Calculated properties

[LDA] WMoS2Te2 (P3m1, no. 156): volume = 20.1 Å³/atom
[PBE] La3TlC (Pm-3m, no. 221): volume = 29.3 Å³/atom
[PBEsol] Sr2Nb2O7 (Cmc21), -0.5% biaxial strain in the (100) plane: volume = 13.6 Å³/atom; vs measured: unstrained Sr2Nb2O7 (Cmc21): volume 13.58 Å³/atom (diffraction)
[SevenNet-0 (machine-learned potential)] cubic K2SnBr6 (Fm-3m), +1.6% biaxial strain in the (001) plane: volume = 35.6 Å³/atom
[PBE] MgCdZnSe3 (P3m1, no. 156): volume = 26.7 Å³/atom
[PBEsol] La2PtTiS6 (Fm-3m, no. 225): volume = 20.5 Å³/atom
[PBEsol] Sn3HfO8 (R-3, no. 148): volume = 11.5 Å³/atom
[r²SCAN] γ-potassium carbonate: volume = 15.5 Å³/atom; vs measured: volume 15.66 Å³/atom (diffraction)
[LDA] CoNi2Cu (P2/m): volume = 10.2 Å³/atom
[PBEsol] HfTi3N4 (P4/mmm, no. 123): volume = 10.0 Å³/atom
[PBEsol] BaCaHfZrO6 (I-4, no. 82), ε_biax = +0.5% in the (100) plane: volume = 13.7 Å³/atom
[bond-order (force field)] zinc-blende ZnTe: volume = 27.4 Å³/atom; vs measured: volume 28.22 Å³/atom (diffraction)
[PET-MAD-S 1.6 (machine-learned potential)] Pb2SnTiO6 (Fm-3m, no. 225): volume = 12.9 Å³/atom
[r²SCAN] InSc4N5 (R-3m): volume = 11.6 Å³/atom
[PBE] beta-germanium nitride, ε_biax = +0.5% in the (0001) plane: volume = 13.0 Å³/atom
[PET-OMAD-S (machine-learned potential)] Ag5CuIn2 (Pmm2, no. 25), ε_[010] = +1%, uniaxial: volume = 17.1 Å³/atom
[PET-OMat-S (machine-learned potential)] orthorhombic lanthanum ferrite (remark: not the ground state): volume = 12.6 Å³/atom; vs measured: volume 12.10 Å³/atom (50 K, diffraction)
[PBEsol] TaC (P3m1), at 2 GPa: volume = 13.6 Å³/atom; vs measured: TaC (Fm-3m) at ambient pressure: volume 11.04 Å³/atom (diffraction)
[r2SCAN+D3(BJ)] Ga2Al3As5 (I-4m2, no. 119): volume = 22.5 Å³/atom
[PBEsol] Ba3SrMo4O16 (P1, no. 1), ε_biax = +0.75% in the (010) plane: volume = 16.0 Å³/atom
[PBE] Bi2TiWO8 (C2, no. 5), ε_[010] = +2.4%, uniaxial: volume = 13.5 Å³/atom
[PBEsol] Ga5AlP6 (Cm, no. 8), ε_biax = +4.5% in the (001) plane: volume = 21.3 Å³/atom
[SevenNet-l3i5+D3(BJ) (machine-learned potential)] Ba2HgB2O6 (R-3m), at 12 GPa: volume = 12.8 Å³/atom
[PET-OMat-S+D3(BJ) (machine-learned potential)] zinc-blende hafnium carbide, ε_[001] = +3%, uniaxial: volume = 15.7 Å³/atom
[PBEsol] Ag2MgHgAs2S6 (P1, no. 1), ε_[100] = -0.75%, uniaxial: volume = 20.9 Å³/atom
[PBE] Cu2NBr (P3m1, no. 156): volume = 16.7 Å³/atom
[AM05] rhombohedral lanthanum aluminate (R-3c, no. 167): volume = 10.9 Å³/atom; vs measured: volume 11.05 Å³/atom (diffraction)
[PBEsol] In2GaAsSb2 (P3m1, no. 156): volume = 30.5 Å³/atom
[r2SCAN+rVV10] ScAsSe2Te (R3m, no. 160): volume = 25.0 Å³/atom
[GFN1-xTB (tight binding)] SiGe (R-3m), -1% biaxial strain in the (11-20) plane: volume = 22.9 Å³/atom
[GFN1-xTB (tight binding)] willemite-II silicon nitride (I-43d, no. 220), at a pressure of 20 GPa: volume = 9.6 Å³/atom; vs measured: Si3N4 (P63/m) at ambient pressure: volume 10.39 Å³/atom (200 K, diffraction)
[PET-OMat-S (machine-learned potential)] GaAlN2 (P3m1, no. 156): volume = 11.2 Å³/atom